Computed values

We ran HSE06+D3(BJ) on a neutral vacant Na site in SrNaAs [No. 189] (27-atom host supercell) (remark: doubtful) and found that its total spin moment per cell is 1 Bohr magnetons. When the (001) surface plane of stishovite (silicon dioxide) [No. 136] (film thickness 8.0 Å) is calculated with GGA-PBEsol, the average nearest-neighbour interatomic distance is 1.695 angstrom, the film thickness measured between the outermost atomic centers is 6.962 angstrom and the shortest interatomic distance d_min is 1.661 angstrom. In the lab, AlSb (cubic, F-43m) shows an electron affinity of 3.6 eV. When a (11-20)-oriented wurtzite aluminium antimonide surface (film thickness 10.9 Å) is calculated with PBE0@PBE, the CBM depth below vacuum is 3.39 eV. We ran GGA-PBE on a (11-20)-oriented Hg5SSe2Te2 surface [No. 160] (film thickness 8.8 Å) and found that its CBM depth below vacuum is 4.27 eV. When a (110)-oriented NiBe surface [No. 221] (film thickness 5.5 Å) is calculated with GGA-PBEsol, the average nearest-neighbour interatomic distance is 2.212 angstrom, the film thickness measured between the outermost atomic centers is 3.669 angstrom and the shortest interatomic distance d_min is 2.185 angstrom. When C incorporated on the B sublattice in AlB2-type vanadium diboride (1 out of 16) is calculated with GGA-PBEsol, the substitution energy E_sub is 2.04 eV. We ran r²SCAN on a (10-10)-oriented PtMn3 surface [No. 194] (film thickness 8.9 Å) (remark: doubtful) and found that its DOS at E_F is 0.729 states/eV per atom. We ran r²SCAN on Ni incorporated on the Fe sublattice in FeReAs [No. 189] (dopant: Ni, 16.7%) and found that its density of electronic states g(E) within roughly 0.4 eV on either side of the Fermi level is 0.632 states/eV per atom, its spin polarisation of the electronic states near the Fermi level is 0.96 %, its total spin moment per cell is 4.176 Bohr magnetons and its largest local spin magnetic moment μ_spin is 1.625 Bohr magnetons. When the (10-10) surface of Nb2AlC MAX phase [P63/mmc] (13.5 Å film) is calculated with GGA-PBE, the average nearest-neighbour interatomic distance is 2.324 angstrom, the film thickness measured between the outermost atomic centers is 12.16 angstrom and the shortest interatomic distance d_min is 2.117 angstrom. When a (010)-oriented ordered MoGe0.5Si1.5 surface [No. 38] (film thickness 4.6 Å) is calculated with GGA-PBEsol, the density of electronic states g(E) within roughly 0.2 eV on either side of the Fermi level is 0.686 states/eV per atom. In experiments on Sb2Se3 (orthorhombic, Pbnm setting, Pnma), the ionisation energy is 5.13 eV ((100) face, XPS valence band edge and secondary electron cut-off). When a 2D sheet of orthorhombic antimony(III) selenide [No. 62] (2-layer stack) is calculated with rVV10, the ionization energy is 5.24 eV. We ran PET-OMat-S (machine-learned potential) on ordered PdTe1.75S0.25 [No. 146] and found that its average volume per atom is 24.2 Å³ per atom. We ran GGA-PBE on Al3Cu2Ir [No. 65] and found that its density of electronic states g(E) within roughly 0.2 eV on either side of the Fermi level is 0.242 states/eV per atom. We ran GGA-PBEsol on the (110) surface of half-Heusler LiCdAs [F-43m] (4.5 Å film) and found that its CBM depth below vacuum is 3.31 eV. We ran MACE-MPA-0 (machine-learned potential) on ZrSiGeO6 [No. 3] (remark: doubtful: the cell and its end members may not have kept one structure) and found that its enthalpy of mixing ΔH_mix from the C222 end members ZrSi2O6 and ZrGe2O6 is 9.909 meV/atom. When Ti incorporated on the Hf sublattice in Al4HfBa [No. 216] (1 out of 4) is calculated with AM05, the density of electronic states g(E) within roughly 0.4 eV on either side of the Fermi level is 0.659 states/eV per atom, the total spin moment per cell is 0.001 Bohr magnetons and the largest local spin magnetic moment μ_spin is 0.001 Bohr magnetons. When quaternary Heusler AlCoFeV is calculated with r²SCAN, the density of electronic states g(E) within roughly 0.2 eV on either side of the Fermi level is 0.531 states/eV per atom, the mean carrier speed at the Fermi energy is 2.119 10⁵ m/s, the spin polarisation of the electronic states near the Fermi level is 93.49 % and the largest local spin magnetic moment μ_spin is 0.814 Bohr magnetons. We ran GGA-PBEsol on a neutral Ge interstitial in ordered Ge0.75Si0.25 [No. 156] (Ge-rich limit, 36-atom supercell) (remark: doubtful) and found that its energy of formation is 2.60 eV. When W incorporated on the Nb sublattice in niobium diantimonide [No. 12] (dopant: W, 25%) is calculated with GGA-PBE (remark: doubtful), the density of electronic states g(E) within roughly 0.4 eV on either side of the Fermi level is 0.347 states/eV per atom. When a 2D sheet of Sn2AsBr [No. 31] (2-layer stack) is calculated with SCAN, the CBM depth below vacuum is 4.77 eV. When a (110)-cut slab of indium(III) antimonide (approximately 9 Å thick) is calculated with PBE+D3, the ionization energy is 4.58 eV. We ran SevenNet-l3i5 (machine-learned potential) on Ti2HfN3 [No. 164] and found that its bulk modulus is 264 GPa. We ran SevenNet-l3i5 (machine-learned potential) on the (111) surface of fluorite-type CoSi2 [Fm-3m] (18.4 Å film) and found that its surface energy per unit area is 1.33 J/m^2. When Li incorporated on the Zn sublattice in ZnSiPAs [No. 160] (1 out of 7) is calculated with GGA-PBE, the density of electronic states g(E) within roughly 0.4 eV on either side of the Fermi level is 0.269 states/eV per atom. Experiment gives Fe (bcc, Im-3m) a vacancy formation energy of 1.54 eV (paramagnetic). We ran GGA-PBE on a neutral Fe vacancy in elemental iron [No. 139] (in-plane strain: -1% biaxial, plane: (001), cell size: 32 atoms, μ_i = μ_i(pure element)) and found that its energy of formation is 2.02 eV. We ran GGA-PBE on a (100)-oriented Al2CuNi surface [No. 44] (film thickness 6.9 Å) (remark: doubtful: it includes the strain energy of another functional's geometry) and found that its surface energy per unit area is 1.42 J/m^2. We ran LDA on a neutral B interstitial in Al2Ga3BAsSb5 [No. 1] (24-atom host supercell) and found that its calculated HOMO-LUMO energy gap ΔE_HL is 0.000 eV and its calculated largest spacing between adjacent energy levels near the Fermi level is 0.241 eV. When Sb incorporated on the Si sublattice (site 3 of 3) in ordered Sn0.125Si0.375Ge0.5 [No. 5] (1 out of 12) is calculated with optB88-vdW (remark: doubtful: it includes the strain energy of another functional's geometry), the substitution energy E_sub is 0.75 eV. When a (100)-oriented Ga2BAsSb2 surface [No. 44] (film thickness 5.9 Å) is calculated with GGA-PBEsol, the density of electronic states g(E) within roughly 0.2 eV on either side of the Fermi level is 0.235 states/eV per atom. When a neutral H interstitial defect in Al6P5As [No. 25] (24-atom host supercell) is calculated with HSE06 (remark: doubtful), the total spin moment per cell is 0.000 Bohr magnetons and the largest local spin magnetic moment μ_spin is 0.000 Bohr magnetons. When titania(B) [No. 12] is calculated with GGA-PBE, the shortest interatomic distance d_min is 1.771 angstrom. When a 2D sheet of WSeTe [No. 186] (3-layer stack) is calculated with rVV10, the energy of cleavage is 0.54 J/m^2.